First-principles data

With DFT-LDA, we obtain for Hf3TiTa4Si4 (Amm2) a density of states within about 0.4 eV of the Fermi level of 0.518 states/eV per atom.

Calculations on hexagonal WC (P6̄m2) (+2.4% uniaxial strain along [1-100]) with hybrid DFT (HSE06) yield a volume of 10.4 Å³ per atom. In the lab, unstrained WC (P-6m2) shows a volume of 10.38 Å³/atom (300 K, diffraction).